Simulation summary

## Br8MnTi2 [C2/m]
r2SCAN+U+rVV10 results
volume: 27.9 Å³ per atom

## Cu2GeO4 [C2/m]
r²SCAN results
volume: 10.6 Å³ per atom

## Mg5B6O14 [C2/c]
PBE0 results
volume: 9.7 Å³ per atom

## RbTmS2 [R-3m]
r2SCAN+rVV10 results
volume: 26.1 Å³ per atom
lab value: volume = 26.64 Å³/atom (293 K, diffraction)

## Al2ZnZr [P42/mmc]
r²SCAN results
volume: 16.7 Å³ per atom

## NaSbTe2 [Fdd2]
r²SCAN results
volume: 32.9 Å³ per atom

## CsNbO3 [C2/m]
r²SCAN results
volume: 17.8 Å³ per atom
lab value: CsNbO3 (P21/c): volume = 18.67 Å³/atom (diffraction)

## MnNaO4V [Cc]
r2SCAN+U results
volume: 12.8 Å³ per atom
lab value: MnNaO4V (Pnma): volume = 12.49 Å³/atom (293 K, diffraction)

## CoH7Mn2 [Imm2]
r²SCAN results
volume: 7.8 Å³ per atom

## P2Pb2Se6 [P21/c]
HSE06+D3 results
volume: 24.7 Å³ per atom

## CoMnSe2 [I-42d]
PBEsol results
volume: 20.3 Å³ per atom

## Ag8O7 [I-4m2]
r²SCAN results
volume: 15.0 Å³ per atom